- ordered Cd$_{0.4}$Hg$_{0.4}$Zn$_{0.2}$Se (space group I-4m2, #119), ε_[001] = +1%, uniaxial: r2SCAN volume 27.9 Å³ per atom
- Ag$_5$FCl$_4$ (space group I4/mmm, #139): PET-OMAD-S (machine-learned potential) volume 20.4 Å³ per atom
- AsSb$_2$S$_4$ (space group R-3m, #166): TM (remark: doubtful: it includes the strain energy of another functional's geometry) formation energy -0.13 eV per atom
- intermetallic La$_4$Au$_3$Li (space group Pmm2, #25): vdW-DF-cx (remark: doubtful: it includes the strain energy of another functional's geometry) formation energy -0.51 eV per atom
- rubidium silver arsenide (Rb$_5$AgAs$_2$) (space group R-3m, #166): PBEsol lattice constant a 5.922 Å, lattice constant c 27.87 Å, density 4.032 g/cm³, mean distance to the nearest neighbour 3.162 Å
- sodium yttrium lanthanum telluride (Na$_2$YLaTe$_4$) (space group P2/m, #10): HSE06 volume 33.2 Å³ per atom
- W$_4$GaTe$_4$Se$_4$ (space group F-43m, #216): LDA density of states within about 0.4 eV of the Fermi level 0.609 states/eV per atom
- Ga3Al2P4Sb (space group Imm2): HSE06 calculated band gap 1.53 eV
- zirconium bismuth antimonide (Zr$_3$Bi$_2$Sb) (space group Cmcm, #63): MACE-MPA-0 (machine-learned potential) volume 24.8 Å³ per atom
- intermetallic Mg$_5$Y (space group P4/mmm, #123): BEEF-vdW density of states within about 0.2 eV of the Fermi level 0.566 states/eV per atom, energy relative to the Cmmm structure 9.93 meV/atom
- Cd2ZnS2Te (space group P3m1), -0.75% uniaxial strain along [1-100]: r2SCAN energy relative to the unstrained cell 0.290 meV/atom, uniaxial stress, positive in tension -0.357 GPa
- NbO$_2$ (niobium dioxide), nanosheet: PBEsol calculated band gap 0.00 eV
- CH$_4$N$_2$Te (space group Pnma, #62): HSE06+D3 calculated band gap 3.65 eV
- HfW3N4 (space group C2/m): MS2 calculated band gap 0.00 eV
- intermetallic Cu$_6$Ga (space group R-3m, #166): BEEF-vdW density of states within about 0.2 eV of the Fermi level 0.316 states/eV per atom
- Au (gold) (space group P6/mmm, #191): PBEsol volume 18.6 Å³ per atom [lab value: Au (Fm-3m): volume = 16.88 Å³/atom (293 K, diffraction)]